DFT results

ZnCd2MgO4 in Imma by DFT (r2SCAN) → lattice thermal conductivity along a at 300 K by the Boltzmann equation in r2SCAN 5.31 W/(m K), lattice thermal conductivity along b at 300 K by the Boltzmann equation in r2SCAN 4.93 W/(m K), lattice thermal conductivity along c at 300 K by the Boltzmann equation in r2SCAN 4.70 W/(m K), free path beyond which half of the heat is carried at 300 K by the Boltzmann equation in r2SCAN 41.2 nm, mean lattice thermal conductivity with one isotope of each element at 300 K by the Boltzmann equation in r2SCAN 5.01 W/(m K), share of the heat-carrying phonons' scattering that is by four-phonon collisions at 300 K by the Boltzmann equation in r2SCAN 11.4 %
Zn2Te3O8 in C2/c by DFT (r2SCAN) → lattice thermal conductivity along a at 300 K by the Boltzmann equation in r2SCAN 1.95 W/(m K), lattice thermal conductivity along b at 300 K by the Boltzmann equation in r2SCAN 1.61 W/(m K), lattice thermal conductivity along c at 300 K by the Boltzmann equation in r2SCAN 1.96 W/(m K), free path beyond which half of the heat is carried at 300 K by the Boltzmann equation in r2SCAN 11.7 nm, mean lattice thermal conductivity with one isotope of each element at 300 K by the Boltzmann equation in r2SCAN 1.80 W/(m K), share of the heat-carrying phonons' scattering that is by four-phonon collisions at 300 K by the Boltzmann equation in r2SCAN 17.0 %
BeZn3S4 in R3m by DFT (r2SCAN) → lattice thermal conductivity along a at 300 K by the Boltzmann equation in r2SCAN 19.32 W/(m K), lattice thermal conductivity along b at 300 K by the Boltzmann equation in r2SCAN 19.32 W/(m K), lattice thermal conductivity along c at 300 K by the Boltzmann equation in r2SCAN 16.82 W/(m K), free path beyond which half of the heat is carried at 300 K by the Boltzmann equation in r2SCAN 156.0 nm, mean lattice thermal conductivity with one isotope of each element at 300 K by the Boltzmann equation in r2SCAN 19.78 W/(m K), share of the heat-carrying phonons' scattering that is by four-phonon collisions at 300 K by the Boltzmann equation in r2SCAN 10.7 %
BeHgTe2 in I-42d by DFT (r2SCAN) → lattice thermal conductivity along a at 300 K by the Boltzmann equation in r2SCAN 1.73 W/(m K), lattice thermal conductivity along b at 300 K by the Boltzmann equation in r2SCAN 1.73 W/(m K), lattice thermal conductivity along c at 300 K by the Boltzmann equation in r2SCAN 1.58 W/(m K), free path beyond which half of the heat is carried at 300 K by the Boltzmann equation in r2SCAN 129.5 nm, mean lattice thermal conductivity with one isotope of each element at 300 K by the Boltzmann equation in r2SCAN 1.69 W/(m K), share of the heat-carrying phonons' scattering that is by four-phonon collisions at 300 K by the Boltzmann equation in r2SCAN 22.0 %
Cd2ZnS3 in Imm2 by DFT (r2SCAN) → lattice thermal conductivity along a at 300 K by the Boltzmann equation in r2SCAN 11.02 W/(m K), lattice thermal conductivity along b at 300 K by the Boltzmann equation in r2SCAN 9.36 W/(m K), lattice thermal conductivity along c at 300 K by the Boltzmann equation in r2SCAN 10.09 W/(m K), free path beyond which half of the heat is carried at 300 K by the Boltzmann equation in r2SCAN 158.2 nm, mean lattice thermal conductivity with one isotope of each element at 300 K by the Boltzmann equation in r2SCAN 10.61 W/(m K), share of the heat-carrying phonons' scattering that is by four-phonon collisions in r2SCAN at 300 K 24.1 %
RhSbTe in P213 by DFT (r2SCAN) → lattice thermal conductivity along a at 300 K by the Boltzmann equation in r2SCAN 16.22 W/(m K), lattice thermal conductivity along b at 300 K by the Boltzmann equation in r2SCAN 16.22 W/(m K), lattice thermal conductivity along c at 300 K by the Boltzmann equation in r2SCAN 16.22 W/(m K), free path beyond which half of the heat is carried at 300 K by the Boltzmann equation in r2SCAN 71.7 nm, mean lattice thermal conductivity with one isotope of each element at 300 K by the Boltzmann equation in r2SCAN 17.08 W/(m K), share of the heat-carrying phonons' scattering that is by four-phonon collisions at 300 K by the Boltzmann equation in r2SCAN 5.5 %
Zn3CaO4 in Cm by DFT (r2SCAN) → lattice thermal conductivity along a at 300 K by the Boltzmann equation in r2SCAN 9.80 W/(m K), lattice thermal conductivity along b at 300 K by the Boltzmann equation in r2SCAN 12.66 W/(m K), lattice thermal conductivity along c at 300 K by the Boltzmann equation in r2SCAN 7.79 W/(m K), free path beyond which half of the heat is carried at 300 K by the Boltzmann equation in r2SCAN 24.8 nm, mean lattice thermal conductivity with one isotope of each element at 300 K by the Boltzmann equation in r2SCAN 10.30 W/(m K), share of the heat-carrying phonons' scattering that is by four-phonon collisions at 300 K by the Boltzmann equation in r2SCAN 7.7 %
LiBeAs in P4/nmm by DFT (r2SCAN) → lattice thermal conductivity along a at 300 K by the Boltzmann equation in r2SCAN 9.97 W/(m K), lattice thermal conductivity along b at 300 K by the Boltzmann equation in r2SCAN 9.97 W/(m K), lattice thermal conductivity along c at 300 K by the Boltzmann equation in r2SCAN 4.60 W/(m K), free path beyond which half of the heat is carried at 300 K by the Boltzmann equation in r2SCAN 17.5 nm, mean lattice thermal conductivity with one isotope of each element at 300 K by the Boltzmann equation in r2SCAN 8.20 W/(m K), share of the heat-carrying phonons' scattering that is by four-phonon collisions in r2SCAN at 300 K 9.6 %
Ga2GeSe in I-42d by DFT (r2SCAN) → lattice thermal conductivity along a at 300 K by the Boltzmann equation in r2SCAN 9.92 W/(m K), lattice thermal conductivity along b at 300 K by the Boltzmann equation in r2SCAN 9.92 W/(m K), lattice thermal conductivity along c at 300 K by the Boltzmann equation in r2SCAN 9.63 W/(m K), free path beyond which half of the heat is carried at 300 K by the Boltzmann equation in r2SCAN 87.1 nm, mean lattice thermal conductivity with one isotope of each element at 300 K by the Boltzmann equation in r2SCAN 10.06 W/(m K), share of the heat-carrying phonons' scattering that is by four-phonon collisions at 300 K by the Boltzmann equation in r2SCAN 9.8 %
BeSiAsP in Cc by r²SCAN+rVV10 → lattice thermal conductivity along a at 300 K by the Boltzmann equation in r2SCAN 77.49 W/(m K), lattice thermal conductivity along b at 300 K by the Boltzmann equation in r2SCAN 77.12 W/(m K), lattice thermal conductivity along c at 300 K by the Boltzmann equation in r2SCAN 82.63 W/(m K), free path beyond which half of the heat is carried at 300 K by the Boltzmann equation in r2SCAN 583.1 nm, mean lattice thermal conductivity with one isotope of each element at 300 K by the Boltzmann equation in r2SCAN 79.29 W/(m K), share of the heat-carrying phonons' scattering that is by four-phonon collisions at 300 K by the Boltzmann equation in r2SCAN 5.0 %
kesterite ZnCu2GeS4 by DFT (r2SCAN) → lattice thermal conductivity along a at 300 K by the Boltzmann equation in r2SCAN 8.29 W/(m K), lattice thermal conductivity along b at 300 K by the Boltzmann equation in r2SCAN 8.29 W/(m K), lattice thermal conductivity along c at 300 K by the Boltzmann equation in r2SCAN 8.15 W/(m K), free path beyond which half of the heat is carried at 300 K by the Boltzmann equation in r2SCAN 155.0 nm, mean lattice thermal conductivity with one isotope of each element at 300 K by the Boltzmann equation in r2SCAN 8.32 W/(m K), share of the heat-carrying phonons' scattering that is by four-phonon collisions at 300 K by the Boltzmann equation in r2SCAN 13.0 %
Ga2Sr3P4 in C2/c by r²SCAN+rVV10 → lattice thermal conductivity along a at 300 K by the Boltzmann equation in r2SCAN 2.70 W/(m K), lattice thermal conductivity along b at 300 K by the Boltzmann equation in r2SCAN 2.74 W/(m K), lattice thermal conductivity along c at 300 K by the Boltzmann equation in r2SCAN 2.43 W/(m K), free path beyond which half of the heat is carried at 300 K by the Boltzmann equation in r2SCAN 47.0 nm, mean lattice thermal conductivity with one isotope of each element at 300 K by the Boltzmann equation in r2SCAN 2.63 W/(m K), share of the heat-carrying phonons' scattering that is by four-phonon collisions at 300 K by the Boltzmann equation in r2SCAN 9.4 %
In2MgGeN4 in I-42m by DFT (r2SCAN) → lattice thermal conductivity along a at 300 K by the Boltzmann equation in r2SCAN 63.94 W/(m K), lattice thermal conductivity along b at 300 K by the Boltzmann equation in r2SCAN 63.94 W/(m K), lattice thermal conductivity along c at 300 K by the Boltzmann equation in r2SCAN 59.05 W/(m K), free path beyond which half of the heat is carried at 300 K by the Boltzmann equation in r2SCAN 290.4 nm, mean lattice thermal conductivity with one isotope of each element at 300 K by the Boltzmann equation in r2SCAN 64.76 W/(m K), share of the heat-carrying phonons' scattering that is by four-phonon collisions at 300 K by the Boltzmann equation in r2SCAN 3.9 %
Sr2Fe3O3Se2 in Pbam by DFT (r2SCAN) (remark: without scattering by spins) → lattice thermal conductivity along a at 300 K by the Boltzmann equation in r2SCAN 2.02 W/(m K), lattice thermal conductivity along b at 300 K by the Boltzmann equation in r2SCAN 1.33 W/(m K), lattice thermal conductivity along c at 300 K by the Boltzmann equation in r2SCAN 3.65 W/(m K), mean lattice thermal conductivity with one isotope of each element at 300 K by the Boltzmann equation in r2SCAN 2.35 W/(m K), lattice thermal conductivity in its best direction at 300 K by the Boltzmann equation in r2SCAN 3.65 W/(m K)
Co2CaO4 in Pnma by DFT (r2SCAN) → lattice thermal conductivity along a at 300 K by the Boltzmann equation in r2SCAN 18.25 W/(m K), lattice thermal conductivity along b at 300 K by the Boltzmann equation in r2SCAN 49.51 W/(m K), lattice thermal conductivity along c at 300 K by the Boltzmann equation in r2SCAN 19.22 W/(m K), free path beyond which half of the heat is carried at 300 K by the Boltzmann equation in r2SCAN 57.7 nm, mean lattice thermal conductivity with one isotope of each element at 300 K by the Boltzmann equation in r2SCAN 29.38 W/(m K), share of the heat-carrying phonons' scattering that is by four-phonon collisions at 300 K by the Boltzmann equation in r2SCAN 2.6 %
Hg2MgTe3 in Cc by r²SCAN+rVV10 → lattice thermal conductivity along a at 300 K by the Boltzmann equation in r2SCAN 0.43 W/(m K), lattice thermal conductivity along b at 300 K by the Boltzmann equation in r2SCAN 0.40 W/(m K), lattice thermal conductivity along c at 300 K by the Boltzmann equation in r2SCAN 0.50 W/(m K), free path beyond which half of the heat is carried at 300 K by the Boltzmann equation in r2SCAN 21.2 nm, mean lattice thermal conductivity with one isotope of each element at 300 K by the Boltzmann equation in r2SCAN 0.44 W/(m K), share of the heat-carrying phonons' scattering that is by four-phonon collisions at 300 K by the Boltzmann equation in r2SCAN 36.0 %
ordoñezite (ZnSb2O6) by DFT (r2SCAN) → lattice thermal conductivity along a at 300 K by the Boltzmann equation in r2SCAN 19.05 W/(m K), lattice thermal conductivity along b at 300 K by the Boltzmann equation in r2SCAN 19.05 W/(m K), lattice thermal conductivity along c at 300 K by the Boltzmann equation in r2SCAN 20.03 W/(m K), free path beyond which half of the heat is carried at 300 K by the Boltzmann equation in r2SCAN 70.8 nm, mean lattice thermal conductivity with one isotope of each element at 300 K by the Boltzmann equation in r2SCAN 19.82 W/(m K), share of the heat-carrying phonons' scattering that is by four-phonon collisions at 300 K by the Boltzmann equation in r2SCAN 5.6 %
RhBiTe in P213 by DFT (r2SCAN) → lattice thermal conductivity along a at 300 K by the Boltzmann equation in r2SCAN 9.60 W/(m K), lattice thermal conductivity along b at 300 K by the Boltzmann equation in r2SCAN 9.60 W/(m K), lattice thermal conductivity along c at 300 K by the Boltzmann equation in r2SCAN 9.60 W/(m K), free path beyond which half of the heat is carried at 300 K by the Boltzmann equation in r2SCAN 117.3 nm, mean lattice thermal conductivity with one isotope of each element at 300 K by the Boltzmann equation in r2SCAN 9.73 W/(m K), share of the heat-carrying phonons' scattering that is by four-phonon collisions at 300 K by the Boltzmann equation in r2SCAN 3.4 %
chalcopyrite GaCuTe2 by r²SCAN+rVV10 → lattice thermal conductivity along a at 300 K by the Boltzmann equation in r2SCAN 13.21 W/(m K), lattice thermal conductivity along b at 300 K by the Boltzmann equation in r2SCAN 13.21 W/(m K), lattice thermal conductivity along c at 300 K by the Boltzmann equation in r2SCAN 13.18 W/(m K), free path beyond which half of the heat is carried at 300 K by the Boltzmann equation in r2SCAN 197.9 nm, mean lattice thermal conductivity with one isotope of each element at 300 K by the Boltzmann equation in r2SCAN 13.47 W/(m K), share of the heat-carrying phonons' scattering that is by four-phonon collisions at 300 K by the Boltzmann equation in r2SCAN 15.6 %; vs observed: thermal conductivity 0.064 W/(cm K) (chalcopyrite)
CuAlTe2 in I-42d by DFT (r2SCAN) → lattice thermal conductivity along a at 300 K by the Boltzmann equation in r2SCAN 9.92 W/(m K), lattice thermal conductivity along b at 300 K by the Boltzmann equation in r2SCAN 9.92 W/(m K), lattice thermal conductivity along c at 300 K by the Boltzmann equation in r2SCAN 9.79 W/(m K), free path beyond which half of the heat is carried at 300 K by the Boltzmann equation in r2SCAN 150.3 nm, mean lattice thermal conductivity with one isotope of each element at 300 K by the Boltzmann equation in r2SCAN 10.11 W/(m K), share of the heat-carrying phonons' scattering that is by four-phonon collisions at 300 K by the Boltzmann equation in r2SCAN 15.5 %; vs observed: thermal conductivity 5.6 W/(m K) (300 K, less the electrons' part)
scheelite-type YAsO4 in I41/a by DFT (r2SCAN) → lattice thermal conductivity along a at 300 K by the Boltzmann equation in r2SCAN 12.99 W/(m K), lattice thermal conductivity along b at 300 K by the Boltzmann equation in r2SCAN 12.99 W/(m K), lattice thermal conductivity along c at 300 K by the Boltzmann equation in r2SCAN 8.88 W/(m K), free path beyond which half of the heat is carried at 300 K by the Boltzmann equation in r2SCAN 29.3 nm, mean lattice thermal conductivity with one isotope of each element at 300 K by the Boltzmann equation in r2SCAN 11.63 W/(m K), share of the heat-carrying phonons' scattering that is by four-phonon collisions at 300 K by the Boltzmann equation in r2SCAN 2.6 %
Fe2BaOS2 in Pmmn by DFT (r2SCAN) (remark: without scattering by spins) → lattice thermal conductivity along a at 300 K by the Boltzmann equation in r2SCAN 5.52 W/(m K), lattice thermal conductivity along b at 300 K by the Boltzmann equation in r2SCAN 3.98 W/(m K), lattice thermal conductivity along c at 300 K by the Boltzmann equation in r2SCAN 3.48 W/(m K), mean lattice thermal conductivity with one isotope of each element at 300 K by the Boltzmann equation in r2SCAN 4.35 W/(m K), lattice thermal conductivity in its best direction at 300 K by the Boltzmann equation in r2SCAN 5.52 W/(m K)
CaLi2SiO4 in I-42m by DFT (r2SCAN) → lattice thermal conductivity along a at 300 K by the Boltzmann equation in r2SCAN 8.98 W/(m K), lattice thermal conductivity along b at 300 K by the Boltzmann equation in r2SCAN 8.98 W/(m K), lattice thermal conductivity along c at 300 K by the Boltzmann equation in r2SCAN 5.83 W/(m K), free path beyond which half of the heat is carried at 300 K by the Boltzmann equation in r2SCAN 20.1 nm, mean lattice thermal conductivity with one isotope of each element at 300 K by the Boltzmann equation in r2SCAN 8.08 W/(m K), share of the heat-carrying phonons' scattering that is by four-phonon collisions at 300 K by the Boltzmann equation in r2SCAN 11.9 %
zinc-blende BeTe by DFT (r2SCAN) → lattice thermal conductivity along a at 300 K by the Boltzmann equation in r2SCAN 77.25 W/(m K), lattice thermal conductivity along b at 300 K by the Boltzmann equation in r2SCAN 77.25 W/(m K), lattice thermal conductivity along c at 300 K by the Boltzmann equation in r2SCAN 77.25 W/(m K), free path beyond which half of the heat is carried at 300 K by the Boltzmann equation in r2SCAN 161.9 nm, mean lattice thermal conductivity with one isotope of each element at 300 K by the Boltzmann equation in r2SCAN 152.78 W/(m K), share of the heat-carrying phonons' scattering that is by four-phonon collisions at 300 K by the Boltzmann equation in r2SCAN 10.1 %
InMg2CuS4 in I-42m by r²SCAN+rVV10 → lattice thermal conductivity along a at 300 K by the Boltzmann equation in r2SCAN 9.33 W/(m K), lattice thermal conductivity along b at 300 K by the Boltzmann equation in r2SCAN 9.33 W/(m K), lattice thermal conductivity along c at 300 K by the Boltzmann equation in r2SCAN 7.05 W/(m K), free path beyond which half of the heat is carried at 300 K by the Boltzmann equation in r2SCAN 112.1 nm, mean lattice thermal conductivity with one isotope of each element at 300 K by the Boltzmann equation in r2SCAN 8.64 W/(m K), share of the heat-carrying phonons' scattering that is by four-phonon collisions at 300 K by the Boltzmann equation in r2SCAN 16.6 %
MgS in F-43m by DFT (r2SCAN) → lattice thermal conductivity along a at 300 K by the Boltzmann equation in r2SCAN 43.29 W/(m K), lattice thermal conductivity along b at 300 K by the Boltzmann equation in r2SCAN 43.29 W/(m K), lattice thermal conductivity along c at 300 K by the Boltzmann equation in r2SCAN 43.29 W/(m K), free path beyond which half of the heat is carried at 300 K by the Boltzmann equation in r2SCAN 65.5 nm, mean lattice thermal conductivity with one isotope of each element at 300 K by the Boltzmann equation in r2SCAN 45.95 W/(m K), share of the heat-carrying phonons' scattering that is by four-phonon collisions at 300 K by the Boltzmann equation in r2SCAN 11.8 %
ordered Mg0.75Cd0.25Te in P-43m by r²SCAN+rVV10 → lattice thermal conductivity along a at 300 K by the Boltzmann equation in r2SCAN 6.62 W/(m K), lattice thermal conductivity along b at 300 K by the Boltzmann equation in r2SCAN 6.62 W/(m K), lattice thermal conductivity along c at 300 K by the Boltzmann equation in r2SCAN 6.62 W/(m K), free path beyond which half of the heat is carried at 300 K by the Boltzmann equation in r2SCAN 122.5 nm, mean lattice thermal conductivity with one isotope of each element at 300 K by the Boltzmann equation in r2SCAN 6.79 W/(m K), share of the heat-carrying phonons' scattering that is by four-phonon collisions at 300 K by the Boltzmann equation in r2SCAN 19.4 %
double perovskite TaYSr2O6 by DFT (r2SCAN) → lattice thermal conductivity along a at 300 K by the Boltzmann equation in r2SCAN 3.02 W/(m K), lattice thermal conductivity along b at 300 K by the Boltzmann equation in r2SCAN 3.03 W/(m K), lattice thermal conductivity along c at 300 K by the Boltzmann equation in r2SCAN 3.18 W/(m K), free path beyond which half of the heat is carried at 300 K by the Boltzmann equation in r2SCAN 25.9 nm, mean lattice thermal conductivity with one isotope of each element at 300 K by the Boltzmann equation in r2SCAN 3.13 W/(m K), share of the heat-carrying phonons' scattering that is by four-phonon collisions at 300 K by the Boltzmann equation in r2SCAN 10.4 %
In3CuSb2Te2 in P-4m2 by r²SCAN+rVV10 → lattice thermal conductivity along a at 300 K by the Boltzmann equation in r2SCAN 7.62 W/(m K), lattice thermal conductivity along b at 300 K by the Boltzmann equation in r2SCAN 7.62 W/(m K), lattice thermal conductivity along c at 300 K by the Boltzmann equation in r2SCAN 5.88 W/(m K), free path beyond which half of the heat is carried at 300 K by the Boltzmann equation in r2SCAN 120.9 nm, mean lattice thermal conductivity with one isotope of each element at 300 K by the Boltzmann equation in r2SCAN 7.10 W/(m K), share of the heat-carrying phonons' scattering that is by four-phonon collisions in r2SCAN with dispersion forces at 300 K 20 %
Cd2Si2As3P in C2 by DFT (r2SCAN) → lattice thermal conductivity along a at 300 K by the Boltzmann equation in r2SCAN 7.66 W/(m K), lattice thermal conductivity along b at 300 K by the Boltzmann equation in r2SCAN 8.34 W/(m K), lattice thermal conductivity along c at 300 K by the Boltzmann equation in r2SCAN 8.94 W/(m K), free path beyond which half of the heat is carried at 300 K by the Boltzmann equation in r2SCAN 294.0 nm, mean lattice thermal conductivity with one isotope of each element at 300 K by the Boltzmann equation in r2SCAN 8.49 W/(m K), share of the heat-carrying phonons' scattering that is by four-phonon collisions at 300 K by the Boltzmann equation in r2SCAN 14.2 %
Hg2CdTe2S in Cmc21 by r²SCAN+rVV10 → lattice thermal conductivity along a at 300 K by the Boltzmann equation in r2SCAN 0.40 W/(m K), lattice thermal conductivity along b at 300 K by the Boltzmann equation in r2SCAN 0.43 W/(m K), lattice thermal conductivity along c at 300 K by the Boltzmann equation in r2SCAN 0.51 W/(m K), free path beyond which half of the heat is carried at 300 K by the Boltzmann equation in r2SCAN 6.5 nm, mean lattice thermal conductivity with one isotope of each element at 300 K by the Boltzmann equation in r2SCAN 0.45 W/(m K), share of the heat-carrying phonons' scattering that is by four-phonon collisions at 300 K by the Boltzmann equation in r2SCAN 38.7 %
ScBi2S4Br in C2/m by r²SCAN+rVV10 → lattice thermal conductivity along a at 300 K by the Boltzmann equation in r2SCAN 1.43 W/(m K), lattice thermal conductivity along b at 300 K by the Boltzmann equation in r2SCAN 3.22 W/(m K), lattice thermal conductivity along c at 300 K by the Boltzmann equation in r2SCAN 0.78 W/(m K), free path beyond which half of the heat is carried at 300 K by the Boltzmann equation in r2SCAN 8.1 nm, mean lattice thermal conductivity with one isotope of each element at 300 K by the Boltzmann equation in r2SCAN 1.88 W/(m K), share of the heat-carrying phonons' scattering that is by four-phonon collisions at 300 K by the Boltzmann equation in r2SCAN 12.7 %